formula & space group & case & theory & remark & result & measured \\
\hline
cesium iodide (CsI) & - & (110)-oriented slab, thickness t ≈ 11 Å & AM05 & - & electron affinity (EA) 0.91 eV & - \\
MoGeSi(0 1 0) surface & Fdd2 & film 4.4 angstroms in thickness & PET-MAD-S 1.6 (machine-learned potential) & - & surface energy per unit area 1.84 J/m^2 & - \\
β-bismuth monoiodide & C2/m & - & MACE-MPA-0+D3(BJ) (machine-learned potential) & - & cell volume per atom 39.7 Å³ per atom & volume 39.78 Å³/atom (diffraction) \\
SiSe2 & C2/c & - & PBE+D3(BJ) & - & cell volume per atom 26.8 Å³ per atom & SiSe2 (Ibam): volume 28.25 Å³/atom (diffraction) \\
hexagonal sodium bismuthide & P6_3/mmc & - & LAK & doubtful: so small a gap may close between the k-points & calculated band-gap energy 0.06 eV & Na3Bi (6-layer polytype, P63/mmc): band gap 0.07 eV (film, 3 layers, 4.5 K, scanning tunnelling spectroscopy) \\
Ta2VC3(0 1 0) surface & C2/c & film 4.6 angstroms in thickness & r²SCAN+rVV10 & - & calculated band-gap energy 0.00 eV & - \\
Ni2GeSi(1 0 0) surface & P2_1 & film 13.8 angstroms in thickness & DFT-PBE & - & density of states within about 0.2 eV of the Fermi energy 0.408 states/eV per atom & - \\
HfZrN2 & P4/mmm & O atom occupying a N lattice site (O(N)) (next to 2 Hf and 4 Zr), +1% (001) epitaxial strain, dopant fraction 1/16 & DFT-PBEsol & - & density of states within about 0.4 eV of the Fermi energy 0.307 states/eV per atom & - \\